{"formula": "Cd₂ZnHgS₂Se₂", "sg": "R3m", "case": "superlattice, 1/1 stacking", "xc": "r2SCAN+D4", "V/N [Å³/atom]": 25.5}
{"formula": "YFeCuNi₃", "sg": "P6̄m2", "xc": "GGA-PBEsol", "V/N [Å³/atom]": 13.5}
{"formula": "MgCdTe₂", "sg": "P4̄m2", "xc": "PET-MAD-S 1.6 (machine-learned potential)", "V/N [Å³/atom]": 34.4}
{"formula": "TiCl₄", "sg": "P2/c", "xc": "MACE-MPA-0+D3(BJ) (machine-learned potential)", "V/N [Å³/atom]": 26.1, "measured": "TiCl4 (P21/c): volume = 29.62 Å³/atom (150 K, diffraction)"}
{"formula": "AlGaPAs", "sg": "P4̄m2", "case": "superlattice, 2/2 stacking", "xc": "MACE-MPA-0 (machine-learned potential)", "V/N [Å³/atom]": 22.1}
{"formula": "PtAu", "sg": "Cmme", "case": "superlattice, 4/4 stacking", "xc": "EAM (force field)", "V/N [Å³/atom]": 16.4}
{"formula": "GaAlAs₂", "sg": "R3m", "xc": "PBE+D3", "V/N [Å³/atom]": 23.3}
{"formula": "Cs₂HgPbF₆", "sg": "P4/mmm", "case": "superlattice, 2/2 stacking", "xc": "GGA-PBEsol", "V/N [Å³/atom]": 21.1}
{"formula": "BaSrPt2As2", "sg": "P-3m1", "case": "1 + 1 superlattice", "xc": "LDA", "V/N [Å³/atom]": 23.8}
{"formula": "Mo₆IrPt", "sg": "P4̄m2", "case": "superlattice, 2/2 stacking", "xc": "GGA-PBE", "V/N [Å³/atom]": 15.6}
{"formula": "dhcp Pd", "sg": "P63/mmc", "xc": "MACE-MPA-0 (machine-learned potential)", "V/N [Å³/atom]": 15.6, "measured": "Pd (Fm-3m): volume = 14.71 Å³/atom (diffraction)"}
{"formula": "hexagonal GaP", "xc": "GGA-PBE", "V/N [Å³/atom]": 20.8, "measured": "GaP (F-43m): volume = 20.24 Å³/atom (diffraction)"}
{"formula": "SrGaSi", "sg": "Pmna", "case": "superlattice, 2/2 stacking", "xc": "r²SCAN", "V/N [Å³/atom]": 23.8}
{"formula": "NbReP₂", "sg": "Pmm2", "xc": "PET-OMAD-S (machine-learned potential)", "V/N [Å³/atom]": 14.5}
{"formula": "GeZnO₂", "sg": "P4mm", "xc": "rev-vdW-DF2", "V/N [Å³/atom]": 15.0}
{"formula": "TaNbRe₂", "sg": "C2/m", "xc": "MACE-MPA-0 (machine-learned potential)", "V/N [Å³/atom]": 16.3}
{"formula": "Hg₂TeSe", "sg": "P3m1", "case": "superlattice, 1/1 stacking", "xc": "WC", "V/N [Å³/atom]": 32.2}
{"formula": "L10 CuNi", "case": "superlattice, 1/1 stacking", "xc": "MEAM (force field)", "V/N [Å³/atom]": 11.4}
{"formula": "SnGeSi2O8", "sg": "Pm", "case": "2 + 2 superlattice", "xc": "rigid-ion Morse (force field)", "V/N [Å³/atom]": 9.5}
{"formula": "NbC", "sg": "P6̄m2", "xc": "GGA-PBE", "V/N [Å³/atom]": 11.6, "measured": "NbC (Fm-3m): volume = 11.16 Å³/atom (diffraction)"}
{"formula": "SrCaCo₂O₄", "sg": "P4/mmm", "case": "superlattice, 2/2 stacking", "xc": "GGA-PBE", "V/N [Å³/atom]": 12.5}
{"formula": "WMoSe₄", "sg": "P6̄m2", "xc": "GFN1-xTB (tight binding)", "V/N [Å³/atom]": 19.4}
{"formula": "SnMgSi₂N₄", "sg": "Cm", "xc": "PET-OMAD-S (machine-learned potential)", "V/N [Å³/atom]": 12.0}
{"formula": "SnGe₃Te₂Se₂", "sg": "R3m", "case": "superlattice, 2/2 stacking", "xc": "r²SCAN", "V/N [Å³/atom]": 26.8}